We ran DFT-PBEsol on Cu2FrLiNa2P2 (C2/m) (at a pressure of 4 GPa) and found that its length of lattice vector a is 9.144 angstrom, its b lattice parameter is 5.325 angstrom, its cell length c is 7.083 angstrom, its density is 4.835 g/cm3, its mean NN distance is 2.574 angstrom and its distance from phosphorus to the closest atom in its first coordination shell is 2.198 angstrom.
We ran GW (G₀W₀@r²SCAN) on Mg2PbSe4Sn (R3m) and found that its computed lowest direct bandgap is 1.087 eV.
When Bi4PbS7 (Cm) is calculated with DFT-HSE06, the computed Eg is 1.36 eV.
We ran DFT-HSE06 on Ag2CaSi2 (I4/mmm) (-1.2% biaxial strain parallel to (100)) and found that its V/N is 18.9 Å³ per atom.
We ran MACE-MPA-0 (machine-learned potential) on GeO6PbTe (P312) and found that its V/N is 14.3 Å³ per atom.
We ran SevenNet-0 (machine-learned potential) on Ge2O3 (Pnma) (remark: doubtful: it includes the strain energy of another functional's geometry) and found that its ΔHf is -1.37 eV per atom.
We ran PET-OMat-S (machine-learned potential) on Fe8Co3Pt2Ni3 (Amm2) (-1.6% biaxial strain in the (100) plane) and found that its V/N is 11.8 Å³ per atom.
We ran DFT-HSE06 on ordered CsMgZn3As1.5P1.5 (Fmm2) (ordering with Fmm2 symmetry, 47% of pairs unlike) and found that its computed lowest direct bandgap is 1.124 eV and its energy relative to the C2 ordering with 73% unlike pairs is 3.627 meV per atom.
We ran DFT (LDA) on BrHSTi (R3m) (same cell size and shape as TiSHCl) and found that its mh* (harmonic average over directions) is 1.349 m_e.
We ran PET-OMat-S (machine-learned potential) on GaScZn2 (Cmcm) and found that its V/N is 17.0 Å³ per atom.
When unstrained Au2GaMg (P63/mmc) is measured, the volume is 17.91 Å³/atom (297 K, diffraction). We ran PET-MAD-S 1.6 (machine-learned potential) on Au2GaMg (Fm-3m) (+2.4% biaxial strain parallel to (001)) and found that its V/N is 17.0 Å³ per atom.
Experimentally, unstrained SiC (α, P63mc) has a hole mass of 1 m_e (weighted average). We ran DFT-PBEsol on 15R-carborundum (under +2.25% shear between [11-20] and [1-100]) and found that its mh* (harmonic average over directions) is 0.684 m_e, its total energy per atom referenced to zero strain is 3.127 meV per atom and its shearing stress is 4.301 GPa.
We ran r²SCAN0 on AlCuTe4Zn2 (C2) and found that its computed Eg is 2.98 eV.
We ran DFT-r2SCAN on CrMn2S6Si (R3) and found that its magnetic moment per atom is 1.20 μB/atom.
We ran TASK on Ga2Si2O7 (C2/m) (-2.4% uniaxial strain along [001]) and found that its CBM effective mass is 0.45 m_e.
When Cu3Ni2 (Immm) (+2% biaxial strain parallel to (100)) is calculated with DFT-r2SCAN (remark: doubtful), the total energy per atom referenced to zero strain is 8.120 meV per atom and the mean in-plane stress σ∥ (positive = tensile) is 5.997 GPa.
We ran PET-MAD-S 1.6+D3(BJ) (machine-learned potential) on C28H12F4N4O2S2 (P-1) (remark: without LO-TO splitting) and found that its top zone-centre optical mode is 3193 cm⁻¹.
Experimentally, AuCaGa (Pnma) has a volume of 21.31 Å³/atom (diffraction). When AuCaGa (Pnma) is calculated with MACE-MPA-0 (machine-learned potential), the V/N is 21.9 Å³ per atom.
We ran DFT-PBEsol on AlC3Cr2Ta2 (P6_3/mmc) (-0.5% biaxial strain parallel to (0001)) and found that its V/N is 11.2 Å³ per atom.
When CoPdSi (P4/nmm) is calculated with DFT-PBEsol, the V/N is 12.4 Å³ per atom.
We ran SevenNet-l3i5 (machine-learned potential) on HfGeS4 (I41/a) and found that its ΔHf is -0.76 eV per atom.
We ran DFT-PBEsol on BaCdTiSe4 (P21/m) (+2% biaxial strain in the (100) plane, other dimensions held) and found that its mh* (harmonic average over directions) is 0.923 m_e, its total energy per atom referenced to zero strain is 3.623 meV per atom and its mean in-plane stress σ∥ (positive = tensile) is 1.022 GPa.
When ScNiC2 (P4/nmm) is calculated with WC, the ΔHf is -0.40 eV per atom.
When C26H26F2N2S3 (P-1) is calculated with DSH, the computed Eg is 2.30 eV.
We ran DFT (LDA) on O4TiV (Pmc2_1) (same cell size and shape as NbVO4) and found that its magnetic moment per atom is 0.17 μB/atom.
We ran DFT-HSE06 on Co2Si2Y (Fmmm) (same cell size and shape as UCo2Si2) and found that its computed Eg is 0.00 eV.
We ran r²SCAN+rVV10 on Cu4InSbSn2 (Pmm2) and found that its ΔHf is 0.06 eV per atom.
We ran SevenNet-l3i5 (machine-learned potential) on GeNi5Si (P4/mmm) and found that its V/N is 11.8 Å³ per atom.
We ran PBE0 on Cd3HgS2Te2 (Pm) and found that its computed lowest direct bandgap is 1.206 eV.
We ran EAM (force field) on PdPt4 (C2/m) and found that its V/N is 14.9 Å³ per atom.
When SbSe2 (C2/m) (+1% biaxial strain parallel to (001)) is calculated with r²SCAN+D3(BJ), the mh* (harmonic average over directions) is 0.236 m_e, the total energy per atom referenced to zero strain is 1.533 meV per atom and the mean in-plane stress σ∥ (positive = tensile) is 0.892 GPa.
When indium orthotantalate (Cmcm) (-1.6% biaxial strain parallel to (001)) is calculated with optB88-vdW, the mh* (harmonic average over directions) is 1.557 m_e, the total energy per atom referenced to zero strain is 3.401 meV per atom and the mean in-plane stress σ∥ (positive = tensile) is -2.230 GPa.